Calculated properties

- SrNi2Si2 (#139): r2SCAN (remark: without LO-TO splitting) highest zone-center phonon 354 cm⁻¹
- Ba3FeBi2O9 (#164): r2SCAN (remark: without LO-TO splitting) highest zone-center phonon 565 cm⁻¹
- tantalum monophosphide (TaP) (#109), uniaxial [001] strain of -3.6%: PBEsol (remark: without LO-TO splitting) highest zone-center phonon 421 cm⁻¹; vs lab value: unstrained TaP (I41md): highest zone-centre phonon 411 cm⁻¹ (single crystal, Raman at room temperature)
- MgAu2Al (P4/mmm): PBEsol (remark: without LO-TO splitting) highest zone-center phonon 269 cm⁻¹